GdScCu$_4$ (No. 53), (2+2) SL
functional: r2SCAN
total magnetic moment per atom: 1.25 Bohr magnetons per atom

Co$_2$CuSn (No. 38)
functional: SOGGA
total magnetic moment per atom: 0.29 Bohr magnetons per atom

PuIr$_3$B$_2$ (No. 191)
functional: r2SCAN
total magnetic moment per atom: 0.87 Bohr magnetons per atom

Li$_2$Au$_2$Ni (No. 59), (2+2) SL
functional: r2SCAN
remark: doubtful
total magnetic moment per atom: 0.09 Bohr magnetons per atom

SrEuCa$_2$Mg$_2$P$_2$As$_2$ (No. 8), (1+1) SL
functional: r2SCAN
total magnetic moment per atom: 0.70 Bohr magnetons per atom

FeCoPt$_6$ (No. 166), (2+2) SL
functional: rVV10
total magnetic moment per atom: 0.88 Bohr magnetons per atom

Sc2Fe2CoAl (C2/m)
functional: rMS-RPBEl
total magnetic moment per atom: 0.62 Bohr magnetons per atom

UPS (No. 129)
functional: HSE12s
total magnetic moment per atom: 0.66 Bohr magnetons per atom
expt.: saturation moment per atom 0.3433 μB (single crystal, 20 K, vibrating-sample magnetometry)

SrMgCoGa$_2$ (No. 123)
functional: PBEsol
remark: doubtful
total magnetic moment per atom: 0.04 Bohr magnetons per atom

Ca$_2$Eu$_2$As$_2$O (No. 139), (1+1) SL
functional: PBEsol+U
total magnetic moment per atom: 2.00 Bohr magnetons per atom

FeNiZn$_4$Ag$_2$ (No. 123)
functional: SOGGA
total magnetic moment per atom: 0.27 Bohr magnetons per atom

Zr$_3$Ti$_3$CN$_2$ (No. 162), (2+2) SL
functional: HLE17
total magnetic moment per atom: 0.20 Bohr magnetons per atom

MoPt3 (Pm-3m)
functional: PBEsol
total magnetic moment per atom: 0.43 Bohr magnetons per atom

ordered AmOBr$_{0.5}$Cl$_{0.5}$ (No. 99), (1+1) SL
functional: LDA+U
total magnetic moment per atom: 2.00 Bohr magnetons per atom

FePtCo$_2$Mn$_4$Pd$_4$ (No. 1), (4+4) SL
functional: r2SCAN
total magnetic moment per atom: 2.00 Bohr magnetons per atom

HfVTe$_4$ (No. 164), (2+2) SL
functional: rVV10
total magnetic moment per atom: 0.21 Bohr magnetons per atom